Simulation summary

With BLYP, we obtain for ZnSm2BaO5 (Pnma, no. 62) an E_f of -2.89 eV per atom.
With HSE06, corrected for spin-orbit coupling, we obtain for Tl2CeP2S7 (P21/c) an E_f of -0.86 eV per atom.
With DFT-PBE, we obtain for rutile FeF2 an E_f of -1.90 eV per atom. In the lab, it shows a formation enthalpy of -711.3 kJ/mol (298 K).
Calculations on L12 YPd3 (Pm-3m) with r2SCAN0 yield an E_f of -1.06 eV per atom. When YPd3 (Pm-3m) is measured, the formation enthalpy is -316 kJ/mol (direct synthesis calorimetry).
Calculations on MnBiO3 (C2/c, no. 15) with revPBE+D3 yield an E_f of -1.42 eV per atom.
With HSEsol, we obtain for stannite-type ZnCu2GeSe4 an E_f of -0.49 eV per atom.
With revPBE, we obtain for Bi4GeTe7 (P-3m1, no. 164) (remark: it relaxed far from the starting structure) an E_f of -0.23 eV per atom. As measured, Bi4GeTe7 (P-3m1) has a formation enthalpy of -231.7 kJ/mol (298 K, EMF).
With BEEF-vdW, we obtain for zircon-type ScPO4 (I41/amd, no. 141) an E_f of -2.89 eV per atom.
Calculations on cubic Tl2O3 with optB88-vdW yield an E_f of -0.80 eV per atom. Measurements on Tl2O3 (Ia-3) find a formation enthalpy of -93.3 kcal/mol (298 K).
Calculations on RhLaO3 (Pnma, no. 62) with vdW-DF3-opt2 yield an E_f of -2.35 eV per atom.
Calculations on Mg7Si4O14(OH)2 (C2) with RPBE yield an E_f of -2.41 eV per atom.
With DFT-PBEsol, we obtain for D022 Al3Ti an E_f of -0.40 eV per atom. As measured, it has a formation enthalpy of -35 kcal/mol, or -0.379 eV/atom (298 K).
With DFT-PBEsol, we obtain for GdPdBi (F-43m) an E_f of -0.97 eV per atom.
Calculations on tetragonal LaC2 (I4/mmm) with vdW-DF-cx yield an E_f of -0.22 eV per atom. Measurements on it find a formation enthalpy of -17 kcal/mol (298 K).
Calculations on Cs2CdGe3Se8 (P212121) with DFT (r2SCAN) yield an E_f of -0.75 eV per atom.
With RPBE, we obtain for Tl2Ba2CaCu2O8 (I4/mmm) an E_f of -1.35 eV per atom.